## Pb2 Se5 (P1, triclinic)
r2SCAN+rVV10 results
mean atomic volume: 27.6 Å³ per atom

## AlSbO3 (R-3)
r2SCAN+rVV10 results
mean atomic volume: 13.9 Å³ per atom

## Cr1 Ga1 O3 (C2/c, monoclinic)
r2SCAN+U results
mean atomic volume: 10.5 Å³ per atom

## As4 Si1 Sn1 Zn2 (I-4, tetragonal)
DFT-r2SCAN results
mean atomic volume: 23.3 Å³ per atom

## H4 N1 O3 V1 (Pbcm, orthorhombic)
r2SCAN+rVV10 results
mean atomic volume: 9.0 Å³ per atom

## Hf1 S1 Si1 (P4/nmm, tetragonal)
DFT-r2SCAN results
mean atomic volume: 16.6 Å³ per atom
expt.: volume = 16.52 Å³/atom (diffraction)

## cristobalite-type BAsO4
DFT-r2SCAN results
mean atomic volume: 11.4 Å³ per atom
expt.: volume = 11.26 Å³/atom (diffraction)

## Bi3 Hf1 K3 Se8 (R-3m, rhombohedral)
r2SCAN+rVV10 results
mean atomic volume: 30.9 Å³ per atom

## Cr4 Mg1 Mn1 Se8 (F-43m, cubic)
DFT-r2SCAN results
mean atomic volume: 21.8 Å³ per atom

## O2 Rb1 Yb1 (R-3m, rhombohedral)
DFT-r2SCAN results
mean atomic volume: 16.4 Å³ per atom
expt.: volume = 16.15 Å³/atom (diffraction)

## Ba(BrO3)2·H2O (C2/c, monoclinic)
DFT-r2SCAN results
mean atomic volume: 14.4 Å³ per atom

## Cu2 La1 O4 Y1 (P-3m1, trigonal)
DFT-r2SCAN results
mean atomic volume: 16.7 Å³ per atom